Task: estimate the PET-OMAD-S (machine-learned potential) result for Ti2VMoSi4 [Pmm2] (remark: doubtful: it relaxed to a cell whose proportions differ from the given one's by over 8%).
Answer: volume 14.0 A^3/atom

Task: estimate the r²SCAN result for zinc-blende ZnSe [F-43m] (-1.5% biaxial strain in the (001) plane).
Answer: volume 22.3 A^3/atom
As measured, unstrained ZnSe (F-43m) has a volume of 22.55 Å³/atom (diffraction).

Task: estimate the SCAN result for antifluorite Mg2Sn [Fm-3m] (at 1.5 GPa).
Answer: volume 24.9 A^3/atom
Experimentally, Mg2Sn (Fm-3m) at ambient pressure has a volume of 25.73 Å³/atom (diffraction).

Q: What does PBEsol give for wurtzite GaP [P6_3mc]?
A: The volume is 20.6 A^3/atom.
In the lab, GaP (F-43m) shows a volume of 20.24 Å³/atom (diffraction).

Task: estimate the PBEsol result for Pb2TeS [R-3m].
Answer: volume 29.3 A^3/atom

Q: What does PBE give for TiN?
A: The volume is 9.6 A^3/atom.
Experimentally, it has a volume of 9.49 Å³/atom (diffraction).

Q: What does PBEsol give for In5TlBi6 [P-4m2]?
A: The volume is 29.2 A^3/atom.

Q: What does PET-OMat-S (machine-learned potential) give for CsSrI3 [Pm-3m]?
A: The volume is 54.4 A^3/atom.

Q: What does r²SCAN give for β-Li3PO4 [Pmn2_1]?
A: The volume is 9.6 A^3/atom.
Experiment gives it a volume of 9.72 Å³/atom (diffraction).

Task: estimate the PET-OMat-S (machine-learned potential) result for InGaAlSb3 [Imm2] (-1% biaxial strain in the (100) plane).
Answer: volume 31.7 A^3/atom

Task: estimate the PBE+D3(BJ) result for HfReS2Se2 [P3m1].
Answer: volume 20.5 A^3/atom

Q: What does rigid-ion Morse (force field) give for ScAlO3 [R32] (R3 order with 29% unlike pairs)?
A: The volume is 10.1 A^3/atom.
Experiment gives ScAlO3 (Pnma) a volume of 9.30 Å³/atom (diffraction).